Calculated properties

DFT-r2SCAN predicts that CaPd2As2 (I4/mmm) (remark: metallic, and in good metals electrons carry most of the heat) has an electronic thermal conductivity κ_e at room temperature estimated using the Wiedemann-Franz law of 27 W/(m K), a ratio of bulk modulus to shear modulus of 3.22, a longitudinal wave speed c_L of 4.42 km s⁻¹, a transverse acoustic velocity of 2.07 km s⁻¹, a Debye velocity of 2.33 km s⁻¹, a T_Debye of 261 K and a minimum lattice thermal conductivity κ_min of 0.67 W/(m K). Experimentally, it has a Debye temperature of 276 K (ThCr2Si2-type, collapsed tetragonal, single crystal, calorimetric, low-temperature heat capacity). DFT-r2SCAN gives tetragonal SrPd2GeP (No. 107) (remark: metallic, and in good metals electrons carry most of the heat) an electronic thermal conductivity κ_e at room temperature estimated using the Wiedemann-Franz law of 26 W/(m K), a ratio of bulk modulus to shear modulus of 2.20, a longitudinal wave speed c_L of 4.71 km s⁻¹, a transverse acoustic velocity of 2.50 km s⁻¹, a Debye velocity of 2.80 km s⁻¹, a T_Debye of 314 K and a minimum lattice thermal conductivity κ_min of 0.77 W/(m K). DFT-r2SCAN gives tetragonal BaCoRuAs2 (No. 119) (remark: metallic, and in good metals electrons carry most of the heat) an electronic thermal conductivity κ_e at room temperature estimated using the Wiedemann-Franz law of 20 W/(m K), a ratio of bulk modulus to shear modulus of 1.81, a longitudinal wave speed c_L of 4.55 km s⁻¹, a transverse acoustic velocity of 2.57 km s⁻¹, a Debye velocity of 2.85 km s⁻¹, a T_Debye of 310 K and a minimum lattice thermal conductivity κ_min of 0.72 W/(m K). DFT-r2SCAN predicts that tetragonal La2YSn (No. 123) (remark: metallic, and in good metals electrons carry most of the heat) has a Wiedemann–Franz estimate of the electron thermal conductivity in PBEsol at room temperature of 9.4 W/(m K), a ratio of bulk modulus to shear modulus of 1.64, a longitudinal wave speed c_L of 3.59 km s⁻¹, a transverse acoustic velocity of 2.08 km s⁻¹, a Debye velocity of 2.31 km s⁻¹, a T_Debye of 220 K and a minimum lattice thermal conductivity κ_min of 0.44 W/(m K). DFT-r2SCAN predicts that orthorhombic Ni5Ga3 (No. 65) (remark: metallic, and in good metals electrons carry most of the heat) has an electronic thermal conductivity κ_e at room temperature estimated using the Wiedemann-Franz law of 53 W/(m K), a ratio of bulk modulus to shear modulus of 2.51, a longitudinal wave speed c_L of 5.63 km s⁻¹, a transverse acoustic velocity of 2.87 km s⁻¹, a Debye velocity of 3.22 km s⁻¹, a T_Debye of 425 K and a minimum lattice thermal conductivity κ_min of 1.2 W/(m K). r2SCAN+rVV10 gives cubic Ba3BiO (No. 221) (remark: metallic, and in good metals electrons carry most of the heat) an electronic thermal conductivity at room temperature from the Wiedemann–Franz law (r2SCAN) of 17 W/(m K), a ratio of bulk modulus to shear modulus of 1.79, a longitudinal wave speed c_L of 3.37 km s⁻¹, a transverse acoustic velocity of 1.91 km s⁻¹, a Debye velocity of 2.12 km s⁻¹, a T_Debye of 200 K and a minimum lattice thermal conductivity κ_min of 0.40 W/(m K). DFT-r2SCAN predicts that tetragonal PrRu2Si2 (No. 139) (remark: metallic, and in good metals electrons carry most of the heat) has an electronic thermal conductivity κ_e at room temperature estimated using the Wiedemann-Franz law of 51 W/(m K), a ratio of bulk modulus to shear modulus of 1.58, a longitudinal wave speed c_L of 5.76 km s⁻¹, a transverse acoustic velocity of 3.38 km s⁻¹, a Debye velocity of 3.74 km s⁻¹, a T_Debye of 429 K and a minimum lattice thermal conductivity κ_min of 1.0 W/(m K). DFT-r2SCAN gives tetragonal CoPd2Pt5 (No. 139) (remark: metallic, and in good metals electrons carry most of the heat) a Wiedemann–Franz estimate of the electron thermal conductivity in PBEsol at room temperature of 21 W/(m K), a ratio of bulk modulus to shear modulus of 2.91, a longitudinal wave speed c_L of 4.41 km s⁻¹, a transverse acoustic velocity of 2.14 km s⁻¹, a Debye velocity of 2.41 km s⁻¹, a T_Debye of 292 K and a minimum lattice thermal conductivity κ_min of 0.80 W/(m K). DFT-r2SCAN gives tetragonal LaV2Si2C (No. 123) (remark: metallic, and in good metals electrons carry most of the heat) an electronic thermal conductivity κ_e at room temperature estimated using the Wiedemann-Franz law of 18 W/(m K), a ratio of bulk modulus to shear modulus of 1.32, a longitudinal wave speed c_L of 7.26 km s⁻¹, a transverse acoustic velocity of 4.46 km s⁻¹, a Debye velocity of 4.92 km s⁻¹, a T_Debye of 586 K and a minimum lattice thermal conductivity κ_min of 1.4 W/(m K). DFT-r2SCAN predicts that rhombohedral BaCu2Si (No. 166) (remark: metallic, and in good metals electrons carry most of the heat) has an electronic thermal conductivity κ_e at room temperature estimated using the Wiedemann-Franz law of 30 W/(m K), a ratio of bulk modulus to shear modulus of 2.16, a longitudinal wave speed c_L of 4.27 km s⁻¹, a transverse acoustic velocity of 2.28 km s⁻¹, a Debye velocity of 2.55 km s⁻¹, a T_Debye of 274 K and a minimum lattice thermal conductivity κ_min of 0.64 W/(m K). DFT-r2SCAN gives tetragonal Mg3Pt2Au (No. 123) (remark: metallic, and in good metals electrons carry most of the heat) an electronic thermal conductivity κ_e at room temperature estimated using the Wiedemann-Franz law of 140 W/(m K), a ratio of bulk modulus to shear modulus of 2.36, a longitudinal wave speed c_L of 4.04 km s⁻¹, a transverse acoustic velocity of 2.10 km s⁻¹, a Debye velocity of 2.35 km s⁻¹, a T_Debye of 277 K and a minimum lattice thermal conductivity κ_min of 0.72 W/(m K). DFT-r2SCAN gives tetragonal Co8Sn (No. 139) (remark: metallic, and in good metals electrons carry most of the heat) a Wiedemann–Franz estimate of the electron thermal conductivity in PBEsol at room temperature of 120 W/(m K), a ratio of bulk modulus to shear modulus of 2.14, a longitudinal wave speed c_L of 5.65 km s⁻¹, a transverse acoustic velocity of 3.03 km s⁻¹, a Debye velocity of 3.38 km s⁻¹, a T_Debye of 442 K and a minimum lattice thermal conductivity κ_min of 1.3 W/(m K). DFT-r2SCAN gives rhombohedral Sc2MoAl3 (No. 166) (remark: metallic, and in good metals electrons carry most of the heat) an electronic thermal conductivity κ_e at room temperature estimated using the Wiedemann-Franz law of 18 W/(m K), a ratio of bulk modulus to shear modulus of 1.48, a longitudinal wave speed c_L of 7.26 km s⁻¹, a transverse acoustic velocity of 4.33 km s⁻¹, a Debye velocity of 4.79 km s⁻¹, a T_Debye of 544 K and a minimum lattice thermal conductivity κ_min of 1.3 W/(m K). DFT-r2SCAN predicts that tetragonal SrRu2Ge2 (No. 139) (remark: metallic, and in good metals electrons carry most of the heat) has an electronic thermal conductivity κ_e at room temperature estimated using the Wiedemann-Franz law of 26 W/(m K), a ratio of bulk modulus to shear modulus of 1.45, a longitudinal wave speed c_L of 4.62 km s⁻¹, a transverse acoustic velocity of 2.77 km s⁻¹, a Debye velocity of 3.06 km s⁻¹, a T_Debye of 340 K and a minimum lattice thermal conductivity κ_min of 0.79 W/(m K). DFT-r2SCAN predicts that tetragonal NbW2Ir3 (No. 123) (remark: metallic, and in good metals electrons carry most of the heat) has an electronic thermal conductivity κ_e at room temperature estimated using the Wiedemann-Franz law of 69 W/(m K), a ratio of bulk modulus to shear modulus of 1.87, a longitudinal wave speed c_L of 5.45 km s⁻¹, a transverse acoustic velocity of 3.04 km s⁻¹, a Debye velocity of 3.39 km s⁻¹, a T_Debye of 407 K and a minimum lattice thermal conductivity κ_min of 1.0 W/(m K). DFT-r2SCAN predicts that tetragonal Ca4SnP (No. 123) (remark: metallic, and in good metals electrons carry most of the heat) has an electronic thermal conductivity κ_e at room temperature estimated using the Wiedemann-Franz law of 17 W/(m K), a ratio of bulk modulus to shear modulus of 1.65, a longitudinal wave speed c_L of 5.07 km s⁻¹, a transverse acoustic velocity of 2.94 km s⁻¹, a Debye velocity of 3.26 km s⁻¹, a T_Debye of 310 K and a minimum lattice thermal conductivity κ_min of 0.62 W/(m K). DFT-r2SCAN gives Cu3Ge (P63/mmc) (remark: metallic, and in good metals electrons carry most of the heat) an electronic thermal conductivity κ_e at room temperature estimated using the Wiedemann-Franz law of 97 W/(m K), a ratio of bulk modulus to shear modulus of 2.94, a longitudinal wave speed c_L of 4.88 km s⁻¹, a transverse acoustic velocity of 2.36 km s⁻¹, a Debye velocity of 2.65 km s⁻¹, a T_Debye of 342 K and a minimum lattice thermal conductivity κ_min of 1.0 W/(m K). DFT-r2SCAN gives hexagonal V3SnC2 (No. 194) (remark: metallic, and in good metals electrons carry most of the heat) an electronic thermal conductivity κ_e at room temperature estimated using the Wiedemann-Franz law of 18 W/(m K), a ratio of bulk modulus to shear modulus of 1.87, a longitudinal wave speed c_L of 6.88 km s⁻¹, a transverse acoustic velocity of 3.84 km s⁻¹, a Debye velocity of 4.28 km s⁻¹, a T_Debye of 558 K and a minimum lattice thermal conductivity κ_min of 1.6 W/(m K). DFT-r2SCAN predicts that hexagonal La3RhIn3Sn2 (No. 189) (remark: metallic, and in good metals electrons carry most of the heat) has an electron thermal conductivity at room temperature via the Wiedemann–Franz relation (PBEsol including spin–orbit interaction) of 16 W/(m K), a ratio of bulk modulus to shear modulus of 1.55, a longitudinal wave speed c_L of 3.95 km s⁻¹, a transverse acoustic velocity of 2.33 km s⁻¹, a Debye velocity of 2.58 km s⁻¹, a T_Debye of 257 K and a minimum lattice thermal conductivity κ_min of 0.53 W/(m K). DFT-r2SCAN predicts that orthorhombic NiP (nickel monophosphide) (No. 61) (remark: metallic, and in good metals electrons carry most of the heat) has an electronic thermal conductivity κ_e at room temperature estimated using the Wiedemann-Franz law of 17 W/(m K), a ratio of bulk modulus to shear modulus of 2.07, a longitudinal wave speed c_L of 6.72 km s⁻¹, a transverse acoustic velocity of 3.64 km s⁻¹, a Debye velocity of 4.07 km s⁻¹, a T_Debye of 522 K and a minimum lattice thermal conductivity κ_min of 1.4 W/(m K). DFT-r2SCAN predicts that orthorhombic ScO (scandium monoxide) (No. 59) (remark: metallic, and in good metals electrons carry most of the heat) has an electronic thermal conductivity κ_e at room temperature estimated using the Wiedemann-Franz law of 18 W/(m K), a ratio of bulk modulus to shear modulus of 2.29, a longitudinal wave speed c_L of 7.80 km s⁻¹, a transverse acoustic velocity of 4.10 km s⁻¹, a Debye velocity of 4.58 km s⁻¹, a T_Debye of 561 K and a minimum lattice thermal conductivity κ_min of 1.5 W/(m K). DFT-r2SCAN gives rhombohedral Ca2LaAl9 (No. 166) (remark: metallic, and in good metals electrons carry most of the heat) an electronic thermal conductivity κ_e at room temperature estimated using the Wiedemann-Franz law of 22 W/(m K), a ratio of bulk modulus to shear modulus of 1.64, a longitudinal wave speed c_L of 6.30 km s⁻¹, a transverse acoustic velocity of 3.65 km s⁻¹, a Debye velocity of 4.05 km s⁻¹, a T_Debye of 441 K and a minimum lattice thermal conductivity κ_min of 1.0 W/(m K). DFT-r2SCAN gives tetragonal TmNi4P2 (No. 136) (remark: metallic, and in good metals electrons carry most of the heat) an electronic thermal conductivity κ_e at room temperature estimated using the Wiedemann-Franz law of 16 W/(m K), a ratio of bulk modulus to shear modulus of 2.22, a longitudinal wave speed c_L of 5.83 km s⁻¹, a transverse acoustic velocity of 3.10 km s⁻¹, a Debye velocity of 3.46 km s⁻¹, a T_Debye of 444 K and a minimum lattice thermal conductivity κ_min of 1.2 W/(m K). DFT-r2SCAN predicts that cubic RuRhGa2 (No. 225) (remark: metallic, and in good metals electrons carry most of the heat) has an electronic thermal conductivity κ_e at room temperature estimated using the Wiedemann-Franz law of 170 W/(m K), a ratio of bulk modulus to shear modulus of 2.07, a longitudinal wave speed c_L of 5.87 km s⁻¹, a transverse acoustic velocity of 3.18 km s⁻¹, a Debye velocity of 3.55 km s⁻¹, a T_Debye of 444 K and a minimum lattice thermal conductivity κ_min of 1.2 W/(m K). DFT-r2SCAN gives tetragonal Pd5SnSi (No. 123) (remark: metallic, and in good metals electrons carry most of the heat) an electronic thermal conductivity κ_e at room temperature estimated using the Wiedemann-Franz law of 58 W/(m K), a ratio of bulk modulus to shear modulus of 2.61, a longitudinal wave speed c_L of 5.03 km s⁻¹, a transverse acoustic velocity of 2.54 km s⁻¹, a Debye velocity of 2.84 km s⁻¹, a T_Debye of 338 K and a minimum lattice thermal conductivity κ_min of 0.90 W/(m K). DFT-r2SCAN predicts that rhombohedral Ba3Pt7B2 (No. 166) (remark: metallic, and in good metals electrons carry most of the heat) has an electronic thermal conductivity κ_e at room temperature estimated using the Wiedemann-Franz law of 26 W/(m K), a ratio of bulk modulus to shear modulus of 2.50, a longitudinal wave speed c_L of 3.75 km s⁻¹, a transverse acoustic velocity of 1.91 km s⁻¹, a Debye velocity of 2.15 km s⁻¹, a T_Debye of 241 K and a minimum lattice thermal conductivity κ_min of 0.60 W/(m K). DFT-r2SCAN gives L12 Ni3Sn (remark: metallic, and in good metals electrons carry most of the heat) an electronic thermal conductivity κ_e at room temperature estimated using the Wiedemann-Franz law of 20 W/(m K), a ratio of bulk modulus to shear modulus of 2.17, a longitudinal wave speed c_L of 5.56 km s⁻¹, a transverse acoustic velocity of 2.97 km s⁻¹, a Debye velocity of 3.32 km s⁻¹, a T_Debye of 426 K and a minimum lattice thermal conductivity κ_min of 1.2 W/(m K). DFT-r2SCAN gives monoclinic Sc6SiS5 (No. 12) (remark: metallic, and in good metals electrons carry most of the heat) an electronic thermal conductivity κ_e at room temperature estimated using the Wiedemann-Franz law of 31 W/(m K), a ratio of bulk modulus to shear modulus of 1.58, a longitudinal wave speed c_L of 7.20 km s⁻¹, a transverse acoustic velocity of 4.22 km s⁻¹, a Debye velocity of 4.68 km s⁻¹, a T_Debye of 529 K and a minimum lattice thermal conductivity κ_min of 1.3 W/(m K). DFT-r2SCAN predicts that orthorhombic HfIrCu (No. 63) (remark: metallic, and in good metals electrons carry most of the heat) has an electronic thermal conductivity κ_e at room temperature estimated using the Wiedemann-Franz law of 31 W/(m K), a ratio of bulk modulus to shear modulus of 2.88, a longitudinal wave speed c_L of 4.38 km s⁻¹, a transverse acoustic velocity of 2.13 km s⁻¹, a Debye velocity of 2.40 km s⁻¹, a T_Debye of 283 K and a minimum lattice thermal conductivity κ_min of 0.76 W/(m K). DFT-r2SCAN gives tetragonal BaMgZnGa2 (No. 119) (remark: metallic, and in good metals electrons carry most of the heat) an electronic thermal conductivity κ_e at room temperature estimated using the Wiedemann-Franz law of 34 W/(m K), a ratio of bulk modulus to shear modulus of 1.40, a longitudinal wave speed c_L of 4.21 km s⁻¹, a transverse acoustic velocity of 2.55 km s⁻¹, a Debye velocity of 2.82 km s⁻¹, a T_Debye of 292 K and a minimum lattice thermal conductivity κ_min of 0.63 W/(m K). DFT-r2SCAN gives orthorhombic TiIrSi (No. 62) (remark: metallic, and in good metals electrons carry most of the heat) an electronic thermal conductivity κ_e at room temperature estimated using the Wiedemann-Franz law of 4.7 W/(m K), a ratio of bulk modulus to shear modulus of 2.02, a longitudinal wave speed c_L of 6.04 km s⁻¹, a transverse acoustic velocity of 3.30 km s⁻¹, a Debye velocity of 3.68 km s⁻¹, a T_Debye of 450 K and a minimum lattice thermal conductivity κ_min of 1.2 W/(m K). DFT-r2SCAN gives hexagonal NbAl5 (No. 182) (remark: metallic, and in good metals electrons carry most of the heat) an electronic thermal conductivity κ_e at room temperature estimated using the Wiedemann-Franz law of 12 W/(m K), a ratio of bulk modulus to shear modulus of 2.22, a longitudinal wave speed c_L of 6.93 km s⁻¹, a transverse acoustic velocity of 3.67 km s⁻¹, a Debye velocity of 4.11 km s⁻¹, a T_Debye of 485 K and a minimum lattice thermal conductivity κ_min of 1.2 W/(m K).